BInNbTi2 (space group P4/mmm, No. 123)
functional: PET-OMat-S (machine-learned potential)
average volume per atom: 16.6 Å3/atom

BiHMgRa (space group P3m1, No. 156)
functional: DFT (PBEsol)
average volume per atom: 27.2 Å3/atom

open-framework silicon (Si24), +0.5% biaxial strain in the (010) plane
functional: DFT-LDA
average volume per atom: 21.3 Å3/atom
expt.: unstrained Si (Fd-3m): volume = 20.02 Å³/atom (298 K, diffraction)

Pd3Rb2Se4 (space group Fmmm, No. 69)
functional: HSE06 hybrid DFT
average volume per atom: 28.1 Å3/atom

C6Si5Ta (space group P3m1, No. 156)
functional: HSE06 hybrid DFT
average volume per atom: 10.9 Å3/atom

Ga6NbTi (space group P4/mmm, No. 123)
functional: r2SCAN meta-GGA
average volume per atom: 15.6 Å3/atom

Cd4HgS6Zn (space group P3m1, No. 156)
functional: DFT-LDA
average volume per atom: 23.3 Å3/atom

PbPt5 (space group Cmmm, No. 65)
functional: HSE12s
average volume per atom: 16.3 Å3/atom